Computed values

Compound & Symmetry & Case & Functional & Remark & Theoretical band gap [eV] & observed \\
\hline
tetragonal HfSn$_2$Te$_8$Zr & I$\bar{4}$m2 & - & LDA & - & 0.00 & - \\
MoWS$_4$ & No. 187 & under uniaxial strain of -1% in the [11$\bar{2}$0] direction & BEEF-vdW & - & 1.18 & unstrained MoWS4 (alloy, P63/mmc): band gap 1.4 eV (photoluminescence at ambient conditions) \\
tetragonal BrCs$_2$INa$_2$O & I4mm, tetragonal & - & evGW0@PBEsol & - & 3.20 & - \\
W$_4$GeSi$_7$ & No. 99 & - & LDA & - & 0.00 & - \\
Mg$_6$Ni$_3$RhCo$_2$ & No. 71 & -1% equibiaxial strain in (001) & r2SCAN+SOC & - & 0.00 & - \\
MgAgCsTe$_2$ & No. 119 & under uniaxial strain of -1.5% in the [100] direction & r²SCAN & - & 2.16 & - \\
YPd6Si & P4/mmm & - & HSE06 & - & 0.00 & - \\
Ag$_3$SbO$_4$ & No. 218 & under uniaxial strain of -2% in the [110] direction & HSE06 & doubtful & 0.74 & - \\
AlGa$_4$InSb$_6$ & No. 156 & under uniaxial strain of -1.5% in the [11$\bar{2}$0] direction & HSE06 & - & 0.45 & - \\
Ca2CdO3 & Immm & - & HSE03 & - & 1.91 & - \\
ZnIrPt$_2$ & No. 65 & constrained to the Pt$_2$NiZn lattice & rSCAN & - & 0.00 & - \\
Pt$_3$SnHfSe$_{10}$ & No. 156 & external pressure of 1.5 GPa & HSE06+D3(BJ) & - & 0.00 & - \\
Hf$_2$NS & No. 194 & - & PBEsol & - & 0.00 & - \\
In$_2$Au$_2$TeSe$_3$ & No. 1 & - & r2SCAN-L & - & 1.20 & - \\
LiSe5S3 & P1 & - & HSE06+D3(BJ) & - & 0.00 & - \\
LaAg$_5$Ba$_2$Se$_5$S & No. 8 & +0.5% equibiaxial strain in (010) & r2SCAN50 & - & 4.40 & - \\